{"formula": "Sb4Te3", "sg": "R-3m", "case": "-2.25% biaxial strain in the (0001) plane", "measured": "unstrained Sb4Te3 (R-3m): volume 31.50 Å³/atom (293 K, diffraction)", "xc": "rev-vdW-DF2", "volume [Å³ per atom]": 32}
{"formula": "BiSn2Ni3", "sg": "Cmcm", "xc": "PET-OMat-S (machine-learned potential)", "volume [Å³ per atom]": 18}
{"formula": "CH3SiNO", "sg": "Pnma", "case": "at 2 GPa", "measured": "CH3SiNO (Pnma): a = 7.96, b = 6.52, c = 7.1 Å (single crystal, 138 K, single-crystal X-ray diffraction, on the paper's own axes)", "xc": "r2SCAN+D3(BJ)", "lattice constant a [Å]": 7.591, "lattice constant b [Å]": 5.889, "lattice constant c [Å]": 6.664, "density [g/cm³]": 1.630, "mean distance to the nearest neighbour [Å]": 1.345, "shortest distance from N to its first shell of neighbours [Å]": 1.191}
{"formula": "HgMg3SSe3", "sg": "Pm", "xc": "LMBJ", "hole mass (harmonic mean over directions) [m_e]": 0.607}